formula	space group	system	method	atomic volume [Å³ per atom]	measured
AlGa3N4	Imm2	-	PBE+D3(BJ)	12.4	-
cubic Mo6CoIr	Pm-3	biaxially strained by -0.75% in the (111) plane	PET-OMat-S (machine-learned potential)	14.9	-
orthorhombic ordered Sn0.5Ge0.5O2	Pmn2_1	-	MACE-MPA-0+D3(BJ) (machine-learned potential)	11.0	-
tetragonal Ta3Ga2	P4/mbm	-	PET-MAD-S 1.6 (machine-learned potential)	16.5	-
1T-niobium(IV) telluride	P-3m1	biaxially strained by +3% in the (0001) plane	vdW-DF-C09	27.2	unstrained NbTe2 (C2/m): volume = 26.20 Å³/atom (diffraction)
rutile tin(IV) oxide	-	-	DFT (PBEsol)	12.2	volume = 11.91 Å³/atom (diffraction)
vacancy-ordered double perovskite rubidium chloroplatinate	-	-	MACE-MPA-0 (machine-learned potential)	30.9	volume = 26.81 Å³/atom (diffraction)
trigonal Li2PbMgAsPO8	P3	-	DFT (PBE)	11.9	-